According to DFT-PBEsol, tetragonal Br2Cl4Cs2Ge (#139) has a lowest optical phonon at the zone centre (negative if imaginary) of 40.37 cm⁻¹, a mean electronic relative permittivity of 3.234 and a long-wavelength refractive index (mean over directions) of 1.798. At the hybrid DFT (HSE06) level, monoclinic Ni5V (#12) (+1.5% strain applied along the [001] axis) shows a calculated band gap of 0.00 eV. At the hybrid DFT (HSE06) level, monoclinic Cl6CsLi4Rb (#12) shows a formation energy of -1.99 eV per atom. According to DFT (LDA), trigonal Br6GeRbSc (#149) (remark: doubtful) has an electron effective mass of 4.14 electron masses. At the SevenNet-0 (machine-learned potential) level, TiPdGe (P-62m) (+3.6% biaxial strain in the (0001) plane) shows a volume of 16.1 Å³ per atom. When unstrained TiPdGe (P-62m) is measured, the volume is 15.52 Å³/atom (293 K, diffraction). At the DFT (r2SCAN) level, rhombohedral BeMg3Se2Te2 (#160) shows a volume of 27.1 Å³ per atom. According to PET-OMat-S (machine-learned potential), monoclinic C3Ge5 (#8) (+1% equibiaxial strain in (001)) has an energy relative to the unstrained cell of 1.818 meV/atom and a mean in-plane stress, positive in tension of 1.995 GPa. According to hybrid DFT (HSE06), monoclinic Ca2N6SrZr3 (#12) has a mean distance from Ca to its 6 nearest neighbours of 2.525 Å and a mean distance from Sr to its 6 nearest neighbours of 2.563 Å. At the DFT (LDA) level, BaSrAuP (F-43m) shows a lowest optical phonon at the zone centre (negative if imaginary) of 72.33 cm⁻¹. At the DFT-PBEsol level, WC-type tantalum monocarbide (sheared by +3.38% between the [11-20] and [1-100] axes) shows a density of states within about 0.2 eV of the Fermi level of 0.810 states/eV per atom, a mean Fermi velocity of 3.748 10⁵ m/s, an energy relative to the unstrained cell of 7.088 meV/atom and a shear stress of 5.895 GPa. According to DFT (r2SCAN), rhombohedral AlAs2Ga3N2 (#160) (in the unit cell of Ga3AlN2P2) has a lowest optical phonon at the zone centre (negative if imaginary) of 50.89 cm⁻¹. According to DFT (LDA), trigonal PbSiSn (#156) has a lowest optical phonon at the zone centre (negative if imaginary) of 28.15 cm⁻¹. At the SCAN level, tetragonal IrNb3Pt2 (#123) shows a density of states within about 0.2 eV of the Fermi level of 0.606 states/eV per atom. According to hybrid DFT (HSE06), rhombohedral GeI3Tl (#148) (remark: doubtful) has an electron effective mass of 0.73 electron masses. According to r2SCAN+D3(BJ), Mo2S3Te (Pm) has an electron effective mass of 0.69 electron masses. According to DFT-PBEsol, trigonal Al2N2TaTi3 (#156) has an elastic constant C33 of 322.4 GPa, an elastic constant C44 of 141.2 GPa, a Poisson's ratio (Hill average) of 0.220, a longitudinal speed of sound in a polycrystal of 7.287 km/s, a transverse speed of sound in a polycrystal of 4.364 km/s and an elastic Debye temperature of 610.2 K. According to DFT (r2SCAN), tetragonal AlFeHfMo (#99) has a density of states within about 0.2 eV of the Fermi level of 0.771 states/eV per atom, a mean Fermi velocity of 2.753 10⁵ m/s, a spin polarisation near the Fermi level of 4.98 % and a largest spin moment on one atom of 2.025 μB. According to DFT (r2SCAN), LiNbO3-type magnesium metatitanate (-1% strain applied along the [11-20] axis) has a volume of 10.1 Å³ per atom. Measurements on unstrained MgTiO3 (R-3) find a volume of 10.25 Å³/atom (diffraction). At the DFT-PBEsol level, rhombohedral BeCdS4Zn2 (#160) shows a lowest optical phonon at the zone centre (negative if imaginary) of 42.05 cm⁻¹, a mean electronic relative permittivity of 6.019, a long-wavelength refractive index (mean over directions) of 2.454 and a birefringence (extraordinary less ordinary index) of 0.054. At the SevenNet-0 (machine-learned potential) level, HfTiZrPd (P4mm) shows a shear modulus (Hill average) of 8.35 GPa, a Young's modulus (Hill average) of 24.53 GPa, an elastic constant C11 of 140.8 GPa, an elastic constant C12 of 127.5 GPa, an elastic constant C13 of 120.5 GPa and an elastic constant C33 of 147.9 GPa. At the DFT (r2SCAN) level, rhombohedral B2InO6Sr (#148) shows a formation energy of -2.40 eV per atom. According to r2SCANh, rhombohedral ordered Zr0.75Ti0.25S2 (#166) (8 GPa) has a calculated smallest direct gap of 0.387 eV. According to DFT-PBEsol, triclinic Ga2MgSe3Te (#1) has a formation energy of -0.67 eV per atom. At the DFT (r2SCAN) level, orthorhombic NbSi4Ti (#22) shows a volume of 14.3 Å³ per atom.